| compound | symmetry | system | lab value | theory | result |
|---|---|---|---|---|---|
| CuSr2O2I2 | - | ultrathin sheet, under an in-plane biaxial strain of +1% | - | PBE | work function 6.09 eV |
| ReSSe | P-6m2 | - | - | PBE+D3(BJ) | volume 17.9 Å³ per atom |
| α-PbO2-type GeO2 | Pbcn | - | GeO2 (P42/mnm): volume = 9.22 Å³/atom (diffraction) | WC | volume 9.5 Å³ per atom |
| NbSiC2 | No. 156 | - | - | PBEsol | density 4.950 g/cm³; mean distance to the nearest neighbour 1.952 Å; lattice constant a 3.195 Å; lattice constant c 5.504 Å; mean distance from the Nb site to its 4 nearest neighbours 2.075 Å |
| ordered Ba0.5Sr0.5TiO3 | No. 99 | - | - | PBE | energy of formation -3.09 eV per atom |
| ZnMnO3 | No. 155 | under biaxial strain of +1.5% in the (0001) plane | - | PBEsol | net moment 0.00 μB per atom |
| MoS2 | - | sheet, -1.2% biaxial strain in its plane | - | HSE06@PBE | electron affinity 3.60 eV |
| ZnSn2O3 | No. 99 | - | - | HSE06@PBE | calculated smallest direct gap 2.142 eV |
| cubic NbN | - | - | volume = 10.50 Å³/atom (diffraction) | PBE | volume 10.8 Å³ per atom |
| TaWMoN3 | P3m1 | +2% biaxial strain in the (0001) plane, other dimensions held | - | PBE | mean distance to the nearest neighbour 2.219 Å; shortest distance from Mo to its first shell of neighbours 2.252 Å; longest distance from Mo to its first shell of neighbours 2.258 Å |
| Al7Ag2Gd3 | No. 166 | - | - | PBE+U | energy of formation -0.45 eV per atom |
| defect stannite In2ZnSe4 | - | - | In2ZnSe4 (I-42m): band gap = 2.0 eV (film, 295 K, optical absorption) | PBE+D4 | calculated smallest direct gap 0.823 eV |
| PbI2 | - | ultrathin sheet | - | vdW-DF-cx | electron affinity 3.44 eV |
| GeSi3C3Sn | No. 25 | ε = +3% along [100], all other strain components zero | - | GFN1-xTB (tight binding) | density of states within about 0.2 eV of the Fermi level 0.182 states/eV per atom; energy relative to the unstrained cell 10.23 meV/atom; uniaxial stress, positive in tension 7.958 GPa |
| ordered GeS0.5Se1.5 | No. 5 | +1.6% uniaxial strain parallel to [001] | - | r2SCAN | volume 27.5 Å³ per atom |
| ordered GaSe0.5S0.5 | No. 187 | P-6m2 atomic arrangement with 0% mixed pairs | - | PBE+D3(BJ) | density 4.507 g/cm³; mean distance to the nearest neighbour 2.417 Å; lattice constant a 3.695 Å; lattice constant c 31.23 Å |